DFT results

PET-OMAD-S (machine-learned potential) gives ε-HfH2 a C44 of 37.97 GPa, a polycrystalline Poisson's ratio ν (Hill average) of 0.407, a speed of sound (longitudinal, polycrystalline) of 4.077 km/s, a polycrystalline shear wave velocity of 1.616 km/s and a Debye temperature Θ_D from the average sound velocity of 267.2 K.

PW91 predicts that B2 AlRu has a C44 of 122.0 GPa, a directionally averaged bare plasma frequency of 7.676 eV, a direction-averaged ρλ of 5.636 10⁻¹⁶ Ω m², a polycrystalline Poisson's ratio ν (Hill average) of 0.281, a speed of sound (longitudinal, polycrystalline) of 6.651 km/s and a polycrystalline shear wave velocity of 3.671 km/s. As measured, it has a Poisson's ratio of 0.28 (polycrystal, experimental column of Table 8).

PET-MAD-S 1.6 (machine-learned potential) gives AlBPSb (P3m1, #156) a C44 of 40.30 GPa, a polycrystalline Poisson's ratio ν (Hill average) of 0.234, a Vickers hardness predicted by an empirical model of 8.414 GPa, a speed of sound (longitudinal, polycrystalline) of 6.297 km/s, a polycrystalline shear wave velocity of 3.708 km/s and a Debye temperature Θ_D from the average sound velocity of 454.4 K.

MACE-MPA-0 (machine-learned potential) predicts that Mo3RuN4 (P-6m2, #187) has a C44 of 108.2 GPa, a polycrystalline Poisson's ratio ν (Hill average) of 0.326, a speed of sound (longitudinal, polycrystalline) of 7.588 km/s, a polycrystalline shear wave velocity of 3.860 km/s and a Debye temperature Θ_D from the average sound velocity of 600.1 K.

MACE-MPA-0 (machine-learned potential) gives Ti2NiRh (P4/mmm, #123) a C44 of 53.87 GPa, a polycrystalline Poisson's ratio ν (Hill average) of 0.402, a speed of sound (longitudinal, polycrystalline) of 5.119 km/s, a polycrystalline shear wave velocity of 2.071 km/s and a Debye temperature Θ_D from the average sound velocity of 287.6 K.

PBEsol gives B2 AlRh (Pm-3m, #221) a C44 of 120.4 GPa, a polycrystalline Poisson's ratio ν (Hill average) of 0.297, a speed of sound (longitudinal, polycrystalline) of 6.502 km/s, a polycrystalline shear wave velocity of 3.496 km/s and a Debye temperature Θ_D from the average sound velocity of 492.7 K.

LDA gives PbPdHf (F-43m, #216) a C44 of 64.58 GPa, a polycrystalline Poisson's ratio ν (Hill average) of 0.318, a speed of sound (longitudinal, polycrystalline) of 4.040 km/s, a polycrystalline shear wave velocity of 2.086 km/s and a Debye temperature Θ_D from the average sound velocity of 252.6 K.

PET-OMAD-S (machine-learned potential) predicts that zircon-type HfSiO4 has a C44 of 109.0 GPa, a polycrystalline Poisson's ratio ν (Hill average) of 0.292, a speed of sound (longitudinal, polycrystalline) of 7.236 km/s, a polycrystalline shear wave velocity of 3.924 km/s and a Debye temperature Θ_D from the average sound velocity of 591.3 K.

PET-OMAD-S (machine-learned potential) gives ordered Cd0.5Hg0.5S (R3m, #160) a C44 of 13.74 GPa, a polycrystalline Poisson's ratio ν (Hill average) of 0.378, a speed of sound (longitudinal, polycrystalline) of 3.582 km/s, a polycrystalline shear wave velocity of 1.585 km/s and a Debye temperature Θ_D from the average sound velocity of 182.1 K.

PBEsol gives SnN3 (R-3m, #166) a C44 of 49.82 GPa, a polycrystalline Poisson's ratio ν (Hill average) of 0.292, a speed of sound (longitudinal, polycrystalline) of 5.332 km/s, a polycrystalline shear wave velocity of 2.889 km/s and a Debye temperature Θ_D from the average sound velocity of 432.5 K.

PET-OMAD-S (machine-learned potential) gives Zr2VCN2 (P3m1, #156) a C44 of 182.2 GPa, a polycrystalline Poisson's ratio ν (Hill average) of 0.252, a speed of sound (longitudinal, polycrystalline) of 8.006 km/s, a polycrystalline shear wave velocity of 4.608 km/s and a Debye temperature Θ_D from the average sound velocity of 688.0 K.

PET-OMAD-S (machine-learned potential) predicts that SrGe2 (P-3m1, #164) has a C44 of 39.49 GPa, a polycrystalline Poisson's ratio ν (Hill average) of 0.266, a speed of sound (longitudinal, polycrystalline) of 3.962 km/s, a polycrystalline shear wave velocity of 2.237 km/s and a Debye temperature Θ_D from the average sound velocity of 254.4 K.